Computed values

cadmium cyanamide [R-3m, #166]
functional: r2SCAN
shear modulus G: 24 GPa
Young modulus: 65 GPa

Zn4La3Si4 [Immm, #71]
functional: r²SCAN+rVV10
shear modulus G: 63 GPa
Young modulus: 153 GPa

MgHg2Cd2Te5 [Cm]
functional: r²SCAN+rVV10
shear modulus G: 13 GPa
Young modulus: 36 GPa

Ta7BiO19 [P-6c2, #188]
functional: r2SCAN
shear modulus G: 36 GPa
Young modulus: 101 GPa

InNi2Sc2 [P4/mbm, #127]
functional: PBEsol
shear modulus G: 48 GPa
Young modulus: 125 GPa

BiHg2Ca [I4/mmm, #139]
functional: r²SCAN+rVV10
shear modulus G: 13 GPa
Young modulus: 36 GPa

InSe [R-3m]
functional: r²SCAN+rVV10
shear modulus G: 15 GPa
Young modulus: 38 GPa

AlSiO3 [P-31m, #162]
functional: r²SCAN+rVV10
shear modulus G: 97 GPa
Young modulus: 243 GPa

V6O13 [Cm]
functional: r²SCAN+U
shear modulus G: 72 GPa
Young modulus: 190 GPa

GeC6P2H18Cl4 [P21/c, #14]
functional: r²SCAN+rVV10
shear modulus G: 7 GPa
Young modulus: 17 GPa

CdBeS2 [I-42d]
functional: r2SCAN
shear modulus G: 35 GPa
Young modulus: 91 GPa

cubic trivanadium silicide
functional: r²SCAN+rVV10
shear modulus G: 89 GPa
Young modulus: 233 GPa
observed: Young's modulus = 213 GPa (ultrasonic)